[r2SCAN+SOC] L12 ZrAl3 [Pm-3m], at 6 GPa: density of states within about 0.2 eV of the Fermi level = 0.416 states/eV per atom, mean Fermi velocity = 7.580 10⁵ m/s
[SevenNet-0 (machine-learned potential)] WSc6O12 [R-3, #148], [1-100]–[0001] shear strain: +3.6%: energy relative to the unstrained cell = 3.844 meV/atom, shear stress = 2.920 GPa
[PET-OMat-S (machine-learned potential)] SrCaPb2TeSeS2 [Pm]: shear modulus (Hill average) = 24.01 GPa, Young's modulus (Hill average) = 59.85 GPa, highest zone-centre vibration of the computed cell = 204.6 cm⁻¹, energy of mixing from SrCaPb2TeS3 and SrCaPb2TeSe3 in the Pm structure = -8.534 meV/atom, Poisson's ratio (Hill average) = 0.246, longitudinal speed of sound in a polycrystal = 3.544 km/s
[HSE06+BSE] Be4Si3CN8 [C2, #5]: refractive index at 589 nm with excitons = 2.177
[PET-OMat-S (machine-learned potential)] RbK3Na2As2 [P3m1]: shear modulus (Hill average) = 8.62 GPa, Young's modulus (Hill average) = 21.41 GPa, elastic constant C11 = 30.10 GPa, elastic constant C12 = 10.80 GPa, elastic constant C13 = 7.92 GPa, elastic constant C33 = 16.76 GPa
[HSE06] Pb5Sn3Ir4 [P-43m, #215]: volume = 23.0 Å³/atom
[PBEsol] K2AlTlTe4 [I-42m]: computed band gap = 0.58 eV
[HSE06] Cd2Cs3Cl7 [I4/mmm, #139]: density = 3.724 g/cm³, mean distance to the nearest neighbour = 2.865 Å, lattice constant a = 5.313 Å, lattice constant c = 27.54 Å, mean distance from the Cs site to its first shell of neighbours = 3.685 Å
[r²SCAN] Ti2Ge [P6_3/mmc, #194], in the unit cell of Ti2Sn: lowest optical phonon at the zone centre (negative if imaginary) = 113.8 cm⁻¹
[SCAN] W2SeSTe2 [P1, #1] (remark: doubtful: it includes the strain energy of another functional's geometry): formation energy = -0.32 eV/atom
[MACE-MPA-0 (machine-learned potential)] MoWSiGe3 [Cm, #8], -0.5% [100] uniaxial strain (remark: without LO-TO splitting): highest zone-center phonon = 308 cm-1
[HSEsol] wurtzite CdTe [P63mc], at 4 GPa: computed smallest direct gap = 1.816 eV [measured: CdTe (P63mc): band gap = 1.47 eV (film, UV-Vis absorption)]
[PBEsol] Zn2MgSrGe2 [C2/m, #12]: density of states within about 0.4 eV of the Fermi level = 0.215 states/eV per atom
[r²SCAN] PtNi2Ga [I-4m2] (remark: doubtful): lowest optical phonon at the zone centre (negative if imaginary) = -229.9 cm⁻¹
[PBEsol] Mg2GeSiP4 [I-4, #82]: lowest optical phonon at the zone centre (negative if imaginary) = 107.2 cm⁻¹
[r2SCAN+rVV10] PbO [P6_3mc, #186]: computed band gap = 1.83 eV [measured: PbO (phase not stated): band gap = 2.0 eV (indirect)]